Computed values

formula	symmetry	case	functional	remark	result	experimental value
V₃Mo₄	R3̄, no. 148	-	LDA (VWN)	-	mean density of states in a window of roughly ±0.4 eV centred on EF 0.746 states/eV per atom	-
W₂Mo₂RuRhCo₁₀	Imm2, no. 44	-	GGA-PBEsol	-	mean density of states in a window of roughly ±0.4 eV centred on EF 0.878 states/eV per atom; spin polarisation of the electronic states near the Fermi level -1.52 %; largest on-site spin moment 0.390 μ_B; E_mix (ref. WMoRhCo₅ and WMoRuCo₅, both Amm2) 0.472 meV per atom	-
Mn₇RuN₈	P4/mmm, no. 123	large pair separation	MS-PBEl	not the ground state	mean density of states in a window of roughly ±0.4 eV centred on EF 0.495 states/eV per atom; spin polarisation of the electronic states near the Fermi level 33.19 %; total spin moment per cell 50.61 μ_B; largest on-site spin moment 3.496 μ_B	-
WMoRu6	P-3m1	neutral Mo-on-Ru antisite (next to 3 Mo, 8 Ru and 1 W), 48-atom cell	r²SCAN+SOC	-	mean density of states in a window of roughly ±0.4 eV centred on EF 0.942 states/eV per atom	-
manganese diboride	P6/mmm, no. 191	neutral Mn monovacancy (VMn), 24-site supercell	GGA-PBEsol	-	mean density of states in a window of roughly ±0.4 eV centred on EF 0.323 states/eV per atom; spin polarisation of the electronic states near the Fermi level 18.97 %; total spin moment per cell 3.668 μ_B; largest on-site spin moment 2.252 μ_B	-
Ti₄MnIr	P4/mmm, no. 123	-	EV93	-	mean density of states in a window of roughly ±0.4 eV centred on EF 1.149 states/eV per atom; spin polarisation of the electronic states near the Fermi level -17.16 %; largest on-site spin moment 0.862 μ_B	-
Ni₂GaS₃	Cc, no. 9	neutral Ga antisite on the Ni site (GaNi) (site 2 of 2), 36-site supercell	HSE12s	-	mean density of states in a window of roughly ±0.4 eV centred on EF 0.278 states/eV per atom	-
BaLaAl2O6	Fm-3m	K substituting for La, 1 in 4	optB86b-vdW	doubtful: the average over energy may be far from the value at the Fermi level itself, and can even change the other way	mean density of states in a window of roughly ±0.4 eV centred on EF 0.708 states/eV per atom	-
Nb3WSeTe7	Cm	Ta substituting for Nb (site 2 of 3), 1 in 9	optB88-vdW	-	mean density of states in a window of roughly ±0.4 eV centred on EF 0.644 states/eV per atom	-
Zr₃TaSe₈	-	neutral Se monovacancy (VSe) (site 1 of 4) in a sheet, 36-site supercell	HSE	-	mean density of states in a window of roughly ±0.4 eV centred on EF 0.238 states/eV per atom	-
double perovskite Ca₂FeMoO₆	-	-	r²SCAN	-	mean density of states in a window of roughly ±0.4 eV centred on EF 0.214 states/eV per atom; spin polarisation of the electronic states near the Fermi level -99.19 %; largest on-site spin moment 3.825 μ_B	ordered moment 4 μB (for Fe, neutron diffraction)
Sr₂Ga₃	Cmcm, no. 63	-	r²SCAN	-	mean density of states in a window of roughly ±0.4 eV centred on EF 0.520 states/eV per atom; Voigt–Reuss–Hill shear modulus 29.53 GPa; Hill-averaged Young's modulus 71.02 GPa; Poisson's ratio νH in the Hill approximation 0.203; isotropic aggregate VP 4.158 km/s; S-wave velocity of the polycrystalline material 2.539 km/s	-
CaAg₃Ga₃	P2₁/m, no. 11	-	vdW-DF-C09	-	mean density of states in a window of roughly ±0.4 eV centred on EF 0.362 states/eV per atom	-
YRh₃B₂	P6/mmm, no. 191	C replacing B (CB), 1 in every 12 substituted	SOGGA	-	mean density of states in a window of roughly ±0.4 eV centred on EF 0.381 states/eV per atom	-
Mo₂Ge₃	C2/m, no. 12	neutral Ge interstitial (Geᵢ), 30-site supercell	r²SCAN+D3(BJ)	-	mean density of states in a window of roughly ±0.4 eV centred on EF 0.513 states/eV per atom	-
A15 Ta₃Au	Pm3̄n, no. 223	Na replacing Au (NaAu), 1 in every 8 substituted	BEEF-vdW	-	mean density of states in a window of roughly ±0.4 eV centred on EF 1.120 states/eV per atom	-
Mg2CoIrSn2	P-4m2	-	vdW-DF-cx+SOC	-	mean density of states in a window of roughly ±0.4 eV centred on EF 0.522 states/eV per atom	-
Y3Pt2Zn9	C2/m	neutral Y vacancy (next to 4 Pt and 12 Zn), 28-atom cell	r²SCAN	-	mean density of states in a window of roughly ±0.4 eV centred on EF 0.455 states/eV per atom	-
rock-salt titanium carbide	-	F replacing C (FC), 1 in every 27 substituted	r²SCAN	-	mean density of states in a window of roughly ±0.4 eV centred on EF 0.184 states/eV per atom	-
Ru₂NiCu	P4/mmm, no. 123	neutral Ru antisite on the Cu site (RuCu), 36-site supercell	r²SCAN	-	mean density of states in a window of roughly ±0.4 eV centred on EF 1.197 states/eV per atom	-
Sn₆CGe₅	P1, no. 1	Si replacing Ge (SiGe) (site 5 of 5), 1 in every 10 substituted	HSE	-	mean density of states in a window of roughly ±0.4 eV centred on EF 0.117 states/eV per atom	-
LaMnGe	P4/nmm	-	GGA-PBEsol	-	mean density of states in a window of roughly ±0.4 eV centred on EF 0.916 states/eV per atom; spin polarisation of the electronic states near the Fermi level -43.90 %; largest on-site spin moment 1.989 μ_B	ordered moment 3.58 μB (for Mn, 2 K, neutron powder diffraction)
Y₆CuBi₂	P31m, no. 157	Sn replacing Bi (SnBi), 1 in every 6 substituted	GGA-PBEsol	doubtful: two programs disagree under PBEsol	mean density of states in a window of roughly ±0.4 eV centred on EF 1.207 states/eV per atom; total spin moment per cell 8.062 μ_B	-
ScAu₂AgGa₂	P3̄m1, no. 164	Zr replacing Sc (ZrSc), 1 in every 6 substituted	r²SCAN-L	-	mean density of states in a window of roughly ±0.4 eV centred on EF 0.463 states/eV per atom	-